DFT results

According to optB88-vdW, famatinite-type Cu3AsSe4 (under +3% shear between [110] and [001]) has an average DOS within approximately ±0.2 eV of the Fermi level of 0.321 states/eV per atom. Experiment gives GaNbO4 (C2) a volume of 12.59 Å³/atom (diffraction). At the MACE-MPA-0 (machine-learned potential) level, gallium niobium oxide (GaNbO4) (Cmcm) shows a V/N of 13.4 Å3/atom. At the r2SCAN level, KTl2InBr4 (P2/m) (-0.8% biaxial strain in the (100) plane) shows a length of lattice vector a of 8.222 angstrom, a unit-cell parameter b of 4.659 angstrom, a c-axis lattice parameter of 8.094 angstrom, a density ρ of 4.997 g/cm³, an average nearest-neighbor distance of 3.305 angstrom and a min. Br–1NN distance of 3.287 angstrom. According to r2SCAN, magnesium yttrium copper arsenide (MgYCuAs2) (Cm) has a calculated electronic band gap of 0.49 eV. According to HSE06, scandium vanadium zinc nitride (Sc2VZnN) (P4/mmm) has an average DOS within approximately ±0.2 eV of the Fermi level of 0.233 states/eV per atom, a spin polarization near EF of -17.05 % and a max. atomic spin moment ms of 1.699 μB. At the HSE06 level, ThTlInF6 (P-6) (+3% biaxial strain in the (0001) plane) shows a calculated minimum direct energy gap of 3.507 eV, an energy relative to the unstrained structure of 8.203 meV atom⁻¹ and an average in-plane stress (σxx + σyy)/2 (tensile > 0) of 2.301 GPa. At the PBEsol+D3(BJ) level, CaO (Cmcm) shows a relative energy (rocksalt phase = 0) of 117.1 meV atom⁻¹. At the HSE06 level, TaSi4C5 (P3m1) (remark: without LO-TO splitting) shows a highest-frequency Γ mode without LO–TO splitting of 904 cm⁻¹.